First-principles data

r²SCAN run on α-LiIO₃ finished: unit-cell edge length a = 5.476 Å, cell parameter along the c axis = 5.143 Å, mass density = 4.521 g/cm³, mean nearest-neighbour (NN) spacing = 1.864 Å, shortest I–neighbor distance in the first coordination shell = 1.814 Å, longest I–X distance (X = first-shell neighbor) = 1.814 Å [experiment: a = 5.478, c = 5.17 Å (diffraction), density 4.5 g/cm³ (α, hexagonal, 293 K)]
r²SCAN run on orthorhombic ZrVIr in Imma finished: unit-cell edge length a = 4.990 Å, unit cell dimension b = 5.456 Å, cell parameter along the c axis = 7.233 Å, mass density = 11.28 g/cm³, mean nearest-neighbour (NN) spacing = 2.685 Å
r²SCAN run on orthorhombic Ba₆SrCa₂Zn₃ in Cmm2 finished: unit-cell edge length a = 5.686 Å, unit cell dimension b = 17.10 Å, cell parameter along the c axis = 10.93 Å, mass density = 3.713 g/cm³, mean nearest-neighbour (NN) spacing = 3.493 Å, shortest Ca–neighbor distance in the first coordination shell = 3.194 Å
r²SCAN run on tetragonal Ca₂InGaN₂ in P4mm, at 3 GPa finished: unit-cell edge length a = 3.564 Å, cell parameter along the c axis = 7.770 Å, mass density = 4.924 g/cm³, mean nearest-neighbour (NN) spacing = 2.087 Å, shortest Ca–neighbor distance in the first coordination shell = 2.346 Å, longest Ca–X distance (X = first-shell neighbor) = 2.527 Å
r²SCAN run on rhombohedral LaCo in R-3m finished: unit-cell edge length a = 4.001 Å, cell parameter along the c axis = 22.21 Å, mass density = 6.401 g/cm³, mean nearest-neighbour (NN) spacing = 2.627 Å
r²SCAN run on tetragonal ZnIn₂GeN₄ in I-42m finished: unit-cell edge length a = 4.774 Å, cell parameter along the c axis = 9.396 Å, mass density = 6.571 g/cm³, mean nearest-neighbour (NN) spacing = 1.970 Å
HSE06 run on AgAlSe2 in P3m1, +1.5% uniaxial strain along [1-100] finished: unit-cell edge length a = 3.757 Å, cell parameter along the c axis = 7.125 Å, mass density = 5.639 g/cm³, mean nearest-neighbour (NN) spacing = 2.544 Å, shortest Se–neighbor distance in the first coordination shell = 2.514 Å, longest Se–X distance (X = first-shell neighbor) = 2.827 Å [experiment: unstrained AgAlSe2 (chalcopyrite, I-42d): density 5.07 g/cm³ (X-ray)]
PBEsol run on orthorhombic EuMnSbF in Pmmn, at 1.5 GPa finished: unit-cell edge length a = 4.083 Å, unit cell dimension b = 4.130 Å, cell parameter along the c axis = 9.030 Å, mass density = 7.583 g/cm³, mean nearest-neighbour (NN) spacing = 2.543 Å, shortest F–neighbor distance in the first coordination shell = 2.465 Å
r²SCAN run on BaRh2Sn in R-3m, -1.5% uniaxial strain along [0001] finished: unit-cell edge length a = 4.582 Å, cell parameter along the c axis = 16.52 Å, mass density = 7.657 g/cm³, mean nearest-neighbour (NN) spacing = 2.780 Å, shortest Ba–neighbor distance in the first coordination shell = 3.111 Å, longest Ba–X distance (X = first-shell neighbor) = 3.111 Å
r²SCAN run on orthorhombic TiV₃ in Cmcm finished: unit-cell edge length a = 6.175 Å, unit cell dimension b = 8.724 Å, cell parameter along the c axis = 4.227 Å, mass density = 5.854 g/cm³, mean nearest-neighbour (NN) spacing = 2.562 Å
r²SCAN run on monoclinic SiGe in Cm, at 3 GPa finished: unit-cell edge length a = 12.87 Å, unit cell dimension b = 3.881 Å, cell parameter along the c axis = 5.489 Å, mass density = 4.046 g/cm³, mean nearest-neighbour (NN) spacing = 2.355 Å, mean distance d_avg of the 4 nearest atoms from the Ge site = 2.396 Å
r²SCAN run on orthorhombic Ga₃AlAsSb₃ in Pmm2 finished: unit-cell edge length a = 4.258 Å, unit cell dimension b = 8.525 Å, cell parameter along the c axis = 6.017 Å, mass density = 5.142 g/cm³, mean nearest-neighbour (NN) spacing = 2.563 Å
r²SCAN run on rhombohedral CsAuF₆ in R-3 (remark: doubtful: two programs disagree under PBEsol) finished: unit-cell edge length a = 7.867 Å [experiment: a = 7.81 Å (powder XRD)]
r2SCAN+D3(BJ) run on rhombohedral PtTe in R-3m, -1.6% biaxial strain in the (0001) plane finished: unit-cell edge length a = 3.892 Å, cell parameter along the c axis = 20.64 Å, mass density = 11.87 g/cm³, mean nearest-neighbour (NN) spacing = 2.586 Å, shortest Pt–neighbor distance in the first coordination shell = 2.586 Å, longest Pt–X distance (X = first-shell neighbor) = 2.714 Å [experiment: unstrained PtTe (R-3m): a = 3.963, c = 19.98 Å (diffraction)]
r²SCAN run on trigonal RbMoSeO₆ in P312 finished: unit-cell edge length a = 5.131 Å, cell parameter along the c axis = 6.244 Å, mass density = 4.158 g/cm³, mean nearest-neighbour (NN) spacing = 1.987 Å, shortest Se–neighbor distance in the first coordination shell = 1.862 Å, longest Se–X distance (X = first-shell neighbor) = 1.862 Å
r²SCAN run on tetragonal TaNiGa in I4mm finished: unit-cell edge length a = 2.857 Å, cell parameter along the c axis = 10.25 Å, mass density = 12.28 g/cm³, mean nearest-neighbour (NN) spacing = 2.537 Å
r²SCAN run on tetragonal Sr₂PtAgN in P4/mmm finished: unit-cell edge length a = 5.408 Å, cell parameter along the c axis = 3.855 Å, mass density = 7.248 g/cm³, mean nearest-neighbour (NN) spacing = 2.517 Å
r²SCAN run on RhCuTe4 in P2/m, +1.6% uniaxial strain along [100] finished: unit-cell edge length a = 5.499 Å, unit cell dimension b = 3.956 Å, cell parameter along the c axis = 7.203 Å, mass density = 7.175 g/cm³, mean nearest-neighbour (NN) spacing = 2.620 Å, shortest Cu–neighbor distance in the first coordination shell = 2.574 Å
HSE06 run on Cd6S5Se in P31m finished: unit-cell edge length a = 7.272 Å, cell parameter along the c axis = 6.826 Å, mass density = 4.854 g/cm³, mean nearest-neighbour (NN) spacing = 2.557 Å, mean nearest-neighbour (NN) distance of sulfur for a coordination number of 4 = 2.552 Å
HSE06+D3 run on trigonal Bi₄Sb₂S₃ in P-3m1, +1.5% biaxial strain in the (0001) plane finished: unit-cell edge length a = 4.271 Å, cell parameter along the c axis = 16.47 Å, mass density = 7.500 g/cm³, mean nearest-neighbour (NN) spacing = 2.897 Å, shortest S–neighbor distance in the first coordination shell = 2.752 Å, longest S–X distance (X = first-shell neighbor) = 3.018 Å
r²SCAN run on rhombohedral Hg₂Zn₃Se₄Te in R3m, at 6 GPa finished: unit-cell edge length a = 4.072 Å, cell parameter along the c axis = 50.69 Å, mass density = 7.122 g/cm³, mean nearest-neighbour (NN) spacing = 2.464 Å, shortest Hg–neighbor distance in the first coordination shell = 2.556 Å, longest Hg–X distance (X = first-shell neighbor) = 2.587 Å
r²SCAN run on trigonal Zn₄S₂SeTe in P3m1 finished: unit-cell edge length a = 3.988 Å, cell parameter along the c axis = 13.07 Å, mass density = 4.909 g/cm³, mean nearest-neighbour (NN) spacing = 2.397 Å
r²SCAN run on monoclinic Mg₂ZnCdTe₄ in Pm, +1.2% biaxial strain in the (001) plane finished: unit-cell edge length a = 7.509 Å, unit cell dimension b = 4.565 Å, cell parameter along the c axis = 7.758 Å, mass density = 4.601 g/cm³, mean nearest-neighbour (NN) spacing = 2.744 Å, shortest Cd–neighbor distance in the first coordination shell = 2.832 Å
HSE06 run on rhombohedral Pb₂Ge₂STe₃ in R3m finished: unit-cell edge length a = 4.281 Å, cell parameter along the c axis = 44.27 Å, mass density = 6.910 g/cm³, mean nearest-neighbour (NN) spacing = 2.903 Å, shortest S–neighbor distance in the first coordination shell = 2.821 Å, longest S–X distance (X = first-shell neighbor) = 3.057 Å
r²SCAN run on pyrite-type RuO₂ finished: unit-cell edge length a = 4.838 Å, mass density = 7.805 g/cm³, mean nearest-neighbour (NN) spacing = 1.981 Å [experiment: a = 4.859 Å (time-of-flight neutron powder diffraction); RuO2 (tetragonal, P42/mnm): density 6970 kg/m³ (298 K)]
HSE06 run on Ga3AlBP5 in R3m finished: unit-cell edge length a = 3.740 Å, cell parameter along the c axis = 46.25 Å, mass density = 3.573 g/cm³, mean nearest-neighbour (NN) spacing = 2.244 Å, shortest Ga–neighbor distance in the first coordination shell = 2.320 Å, longest Ga–X distance (X = first-shell neighbor) = 2.359 Å
HSE06 run on orthorhombic CdZn₃S₂Se₂ in Amm2 finished: unit-cell edge length a = 4.016 Å, unit cell dimension b = 8.011 Å, cell parameter along the c axis = 11.38 Å, mass density = 4.813 g/cm³, mean nearest-neighbour (NN) spacing = 2.416 Å, mean nearest-neighbour (NN) distance of sulfur for a coordination number of 4 = 2.422 Å
r2SCAN+D3(BJ) run on 1T-HfS₂ finished: unit-cell edge length a = 3.620 Å, cell parameter along the c axis = 5.864 Å, mass density = 6.054 g/cm³, mean nearest-neighbour (NN) spacing = 2.534 Å, shortest S–neighbor distance in the first coordination shell = 2.534 Å, longest S–X distance (X = first-shell neighbor) = 2.534 Å [experiment: a = 3.64 Å (hexagonal), density 6.03 g/cm³ (hexagonal, theoretical density)]
r²SCAN run on orthorhombic Ag₄Al₃ in Immm, -2% biaxial strain in the (001) plane finished: unit-cell edge length a = 2.916 Å, unit cell dimension b = 3.842 Å, cell parameter along the c axis = 20.00 Å, mass density = 7.597 g/cm³, mean nearest-neighbour (NN) spacing = 2.757 Å, shortest Ag–neighbor distance in the first coordination shell = 2.730 Å
r²SCAN run on tetragonal B₂PAs in P-4m2 finished: unit-cell edge length a = 3.293 Å, cell parameter along the c axis = 4.662 Å, mass density = 4.188 g/cm³, mean nearest-neighbour (NN) spacing = 2.001 Å, shortest B–neighbor distance in the first coordination shell = 1.984 Å, longest B–X distance (X = first-shell neighbor) = 2.051 Å
HSE06 run on Cd2HgZnSe3S in Pmm2, -1.2% biaxial strain in the (001) plane finished: unit-cell edge length a = 4.143 Å, unit cell dimension b = 8.381 Å, cell parameter along the c axis = 6.072 Å, mass density = 5.984 g/cm³, mean nearest-neighbour (NN) spacing = 2.521 Å, shortest Hg–neighbor distance in the first coordination shell = 2.645 Å
r²SCAN run on trigonal RbCdBiI₆ in P312, at 1.5 GPa finished: unit-cell edge length a = 7.764 Å, cell parameter along the c axis = 7.389 Å, mass density = 5.030 g/cm³, mean nearest-neighbour (NN) spacing = 3.042 Å, shortest Cd–neighbor distance in the first coordination shell = 2.975 Å, longest Cd–X distance (X = first-shell neighbor) = 2.975 Å